Simulation summary

| Compound | Space group | Case | Method | V/N [Å3/atom] | measured |
|---|---|---|---|---|---|
| Mg3ScTe4 | Cmmm | - | r²SCAN | 26.4 | - |
| GeSeO | P3₁, trigonal | - | r²SCAN | 21.1 | - |
| PbTlIBr₂ | Cmc2₁, orthorhombic | - | HSE | 38.4 | - |
| VScSb | I4/mmm, tetragonal | - | GGA-PBEsol | 18.9 | - |
| Al₂CuO₄ spinel | - | 3 GPa | GGA-PBEsol | 9.3 | Al2CuO4 (Fd-3m) at ambient pressure: volume 9.33 Å³/atom (diffraction) |
| K4LiCuAsBi | Cm | - | GGA-PBEsol | 31.4 | - |
| Ga₄CaO₇ | C2/c, monoclinic | - | PET-OMat-S+D3(BJ) (machine-learned potential) | 13.8 | volume 13.36 Å³/atom (diffraction) |
| Cr₂OSeBr₂ | Pmmn, orthorhombic | 1 GPa | rVV10 | 20.4 | - |